Calculated properties

We ran BLYP on CoCuSi4 [R-3m] and found that its density of states within about 0.2 eV of the Fermi level is 0.271 states/eV per atom.
When the (10-10) 2H-SiC surface (13.4 Å thick hydrogen-passivated film) is calculated with LDA, the electron affinity is 2.36 eV.
When a (110)-oriented surface of lithium fluoride (LiF) (12.9 Å thick) is calculated with SevenNet-l3i5 (machine-learned potential), the surface energy is 0.75 J/m2. As measured, LiF (Fm-3m) has a surface energy of 0.34 J/m² (experimental).
We ran PBEsol on neutral Ag on the Al site (Ag_Al) (next to 4 Ag and 8 Al) in intermetallic AgAl3 [Cmmm, no. 65] (supercell of 32 atoms) and found that its density of states within about 0.4 eV of the Fermi level is 0.357 states/eV per atom.
We ran WC on the (001) intermetallic Ni3Al4 surface [C2/m, no. 12] (9.1 Å thick) (remark: doubtful: it includes the strain energy of another functional's geometry) and found that its surface energy is 1.60 J/m2.
We ran HSE06@PBE on the (100) surface of LiSiNO [Pca21] (5.2 Å film) and found that its ionization potential is 6.76 eV.
When a (001)-oriented surface of molybdenum germanide (MoGe2) [Pnma, no. 62] (4.3 Å thick) is calculated with MACE-MPA-0 (machine-learned potential), the surface energy is 1.78 J/m2.
We ran PBEsol on scandium cobalt telluride (ScCoTe) [F-43m, no. 216] and found that its volume is 17.7 Å³/atom.
We ran r2SCAN on neutral H in an interstitial position (H_i) in gallium aluminum arsenide (GaAlAs2) [Cm, no. 8] (32 atoms per supercell, pure elements as reference) and found that its formation energy is 1.94 eV.
When B substituting for Si in SnGe3Si2N8 [Imm2] (1 in 4) is calculated with PBEsol, the net spin moment of the cell is 1 μB and the largest spin moment on one atom is 0.219 μB.
We ran LDA on hafnium titanium nitride (HfTiN2) [P4/mmm, no. 123] and found that its volume is 10.2 Å³/atom.
We ran PBEsol on a neutral vacancy on the Ge sublattice (V_Ge) (site 2 of 2) in Ge2SSe [Cm, no. 8] (supercell of 36 atoms) and found that its calculated widest gap near the Fermi level is 0.230 eV and its calculated gap between filled and empty levels is 0.000 eV. Measurements on undoped Ge2SSe (alloy, Pnma) find a band gap of 1.28 eV (optical absorption).
When a substitutional As impurity at the N site (As_N) (next to 1 Ga and 3 In) in indium gallium nitride (InGa2N3) [P3m1, no. 156] (1 out of 12) is calculated with LDA, the calculated gap between filled and empty levels is 0.000 eV.
We ran PBE0@PBE on a neutral Zr-on-Si antisite in ZrSiC2 [R3m] (28-atom cell) and found that its calculated widest gap near the Fermi level is 2.182 eV and its calculated gap between filled and empty levels is 2.182 eV.
We ran SevenNet-l3i5 (machine-learned potential) on a (010)-oriented surface of cadmium mercury zinc telluride (CdHgZnTe3) [Imm2, no. 44] (9.0 Å thick) and found that its surface energy is 0.14 J/m2.
We ran PBEsol on the (101) L10 TiAl surface (9.2 Å thick) and found that its surface energy is 1.90 J/m2.